CsRbS2 [Imm2] | HSE | calculated bandgap energy: 2.82 eV
H4SnP2F2 [C2/m], -3% biaxial strain in the (001) plane | TASK | calculated bandgap energy: 2.47 eV
InAl3Sb2As2 [P3m1] | PBE0 | calculated bandgap energy: 1.07 eV
MgYIr4 [F-43m] | r²SCAN | calculated bandgap energy: 0.00 eV
HfO2 [P42/nmc] | HSE | calculated bandgap energy: 6.36 eV; vs observed: HfO2 (amorphous): band gap = 5.7 eV (electron energy loss spectroscopy)
Ga4BNP4 [R3m] | HISS | calculated bandgap energy: 0.91 eV
InGaS3 [Cmc21], biaxially strained by +0.75% in the (010) plane | DFT-LDA | calculated bandgap energy: 1.41 eV; vs observed: unstrained InGaS3 (P61): band gap = 2.73 eV (imaging spectroscopic ellipsometry)
Cu2CdSnSTe3 [Cm], under 1.5 GPa pressure | HISS+SOC | calculated bandgap energy: 1.09 eV
Rb5CuSb2 [R-3m], with the lattice vectors of K5CuSb2 | CAM-B3LYP | calculated bandgap energy: 4.15 eV
ZnO [F-43m], +1.2% uniaxial strain along [001] | PBEsol0 | calculated bandgap energy: 3.05 eV; vs observed: unstrained ZnO (zinc blende, F-43m): band gap = 3.27 eV
Ca4SeSF4 [C2/m] | evGW0@r2SCAN | calculated bandgap energy: 5.34 eV
Ba3In2O6 [I4/mmm] | HSE | calculated bandgap energy: 2.10 eV; vs observed: band gap = 2.8 eV (tetragonal, powder)
Ti2SSeTe2 [Pm] | rVV10 | calculated bandgap energy: 0.00 eV
vacancy-ordered double perovskite Cs2SnBr6 | DFT-LDA | calculated bandgap energy: 1.23 eV
orthorhombic WP2, biaxially strained by +1% in the (001) plane | HISS | calculated bandgap energy: 0.00 eV; vs observed: unstrained WP2 (Cmc21): band gap = 0 eV (a metal, no gap)
InGa4AlNAs5 [Cm], with the lattice vectors of InGa4AlNP5 | HSE | calculated bandgap energy: 0.29 eV
RbAgTe [P-6m2], with the lattice vectors of CsAgTe | HSE | calculated bandgap energy: 1.04 eV
Ba4As2HBr [R-3m], +3% biaxial strain parallel to (0001), zero out-of-plane strain | GGA-PBEsol | calculated bandgap energy: 1.27 eV
KRb2Cu3AsP [R3m] | r2SCAN+D3(BJ)-ATM | calculated bandgap energy: 1.60 eV
TiAuAl [P-6m2] | HSE | calculated bandgap energy: 0.00 eV
CuAg2Sn [I4/mmm] | DFT-LDA | calculated bandgap energy: 0.00 eV
CdZnGeO4 [Pmc21] | r2SCAN0 | calculated bandgap energy: 2.60 eV
Mg3Nb2 [R-3m] | GGA-PBEsol | calculated bandgap energy: 0.00 eV
Pb2CdO2I2 [C2/m] | r2SCAN+rVV10 | calculated bandgap energy: 2.53 eV
BaIn2TeSe3 [C2], -3% biaxial strain parallel to (100), zero out-of-plane strain | HSE | calculated bandgap energy: 2.38 eV
Ir6Zn3ZrAl2 [Immm] | BLYP | calculated bandgap energy: 0.00 eV
In2GaP2As [I-4m2], biaxially strained by +1.5% in the (001) plane | r2SCAN50 | calculated bandgap energy: 3.25 eV
MgSb2F8 [C2/m] | vdW-DF2 | calculated bandgap energy: 4.51 eV
CdIr2Sn2 [P-3m1], biaxially strained by +3% in the (0001) plane | HISS | calculated bandgap energy: 0.00 eV
Hf3TiRh4P4 [P-43m], with the lattice vectors of Hf3TiRh4As4 | r²SCAN | calculated bandgap energy: 1.09 eV
ZrNb3C4 [Pm-3m] | optB88-vdW | calculated bandgap energy: 0.00 eV
MgSe [Pmmn] | mBJ | calculated bandgap energy: 4.05 eV; vs observed: MgSe (zinc blende, F-43m): band gap = 4.05 eV (300 K)